DFT results

Compound & Space group & System & expt. & Method & Remark & Result \\
\hline
PdTaNbS6 & - & nanosheet & - & DFT-r2SCAN & - & density of states N(E) averaged over approximately EF ± 0.4 eV 0.119 states/eV per atom \\
CdMnCl4 & P2/m, no. 10 & nanosheet, 2-layer stack & - & DFT-HSE06 & - & calculated energy gap 4.45 eV \\
rock-salt PbSe & Fm-3m & (110) surface, 8.8 Å film & - & DFT-HSE06 & - & valence band maximum below the vacuum level 5.15 eV \\
Cd2Br3Cl & - & nanosheet & - & DFT-PBE & - & EA 4.20 eV \\
r-BN & R3m, no. 160 & nanosheet, 2-layer stack & BN (cubic, F-43m): electron affinity -0.3 eV & DFT (LDA) & doubtful & EA 1.66 eV \\
Cs4PbCl6 & R-3c & - & - & DFT-PBE & - & cell volume per atom 40.1 Å³ per atom \\
FeSb2 & Pnnm, no. 58 & - & a = 5.833, b = 6.538, c = 3.197 Å (diffraction, on the paper's own axes), density 8.27 g/cm³ (seinajokite, marcasite type) & DFT-PBEsol & - & unit cell dimension a 5.774 Å; length of lattice vector b 6.429 Å; cell length c 3.119 Å; ρ_calc 8.588 g/cc; mean nearest-neighbour distance 2.525 Å; min. internuclear distance 2.525 Å \\
(110) CoNiSi2 surface & Pmm2, no. 25 & film 6.6 angstroms in thickness & - & DFT-PBE & - & calculated energy gap 0.00 eV \\
ZrTiN2Cl2 & Pmm2 & - & - & r²SCAN+rVV10 & - & cell volume per atom 18.1 Å³ per atom \\
(001) W2MoSi6 surface & C222, no. 21 & film 19.8 angstroms in thickness & - & DFT-PBEsol & - & workfunction 4.29 eV \\
Rh3Te4 & C2/m, no. 12 & - & - & PET-MAD-S 1.6 (machine-learned potential) & - & formation energy -0.44 eV per atom \\
CsIO3 & R3m, no. 160 & - & band gap 4.2 eV (powder) & DFT-HSE06 & - & calculated maximum gap around the Fermi energy 4.293 eV; calculated electronic gap between occupied and empty levels 4.293 eV \\
GeSi9 & Cm, no. 8 & Ga_Si defect (site 1 of 5), 1 of 27 replaced & - & DFT-PBEsol & doubtful & substitution energy E_sub 0.51 eV \\
Ba3SrNb2O9 & P-3m1, no. 164 & La_Ba defect (12-fold site), 1 of 6 replaced & - & WC & doubtful: it includes the strain energy of another functional's geometry & substitution energy E_sub 0.39 eV \\
(010) Ni2GeSi surface & Pmn21, no. 31 & film 10.7 angstroms in thickness & - & PET-OMat-S (machine-learned potential) & - & surface energy σ 1.54 J/m2 \\
ZnCdTe2 & P4/mmm, no. 123 & - & - & PET-OMAD-S (machine-learned potential) & - & formation energy referenced to the Fm-3m phases of CdTe and ZnTe 30.54 meV atom⁻¹ \\
Mg2PtSi & P63/mmc, no. 194 & Ni_Pt defect, 1 of 8 replaced & - & DFT-PBE & doubtful: it includes the strain energy of another functional's geometry & substitution energy E_sub 1.48 eV \\
NaLiCu2Se2 & P4mm & - & - & DFT-PBE & - & c13 21.48 GPa; c33 26.95 GPa; c44 15.35 GPa; ν (Hill average) 0.274 \\
(10-10) Hf2TiC3 surface & P-3m1, no. 164 & film 8.4 angstroms in thickness & - & DFT-PBE & - & density of states N(E) averaged over approximately EF ± 0.2 eV 0.556 states/eV per atom \\
InGaAs2 & Cm & (010) surface, 4.2 Å film & - & DFT (LDA) & - & EA 3.83 eV \\
(100) Zr5CN4 surface & C2/m, no. 12 & film 9.3 angstroms in thickness & - & DFT-PBEsol & - & mean nearest-neighbour distance 2.166 Å; distance between the top and bottom atomic planes of the slab 8.048 Å; min. internuclear distance 2.048 Å \\
(001) tetragonal BaO2 surface & - & film 10.4 angstroms in thickness & - & HSE06@PBE & - & calculated energy gap 4.12 eV \\
(001) Pt2Mo-type VNi2 surface & Immm, no. 71 & film 7.5 angstroms in thickness & - & DFT-r2SCAN & - & workfunction 4.95 eV \\
(100) ZrSiS surface & P4/nmm, no. 129 & film 5.3 angstroms in thickness & - & DFT (LDA) & - & workfunction 4.60 eV \\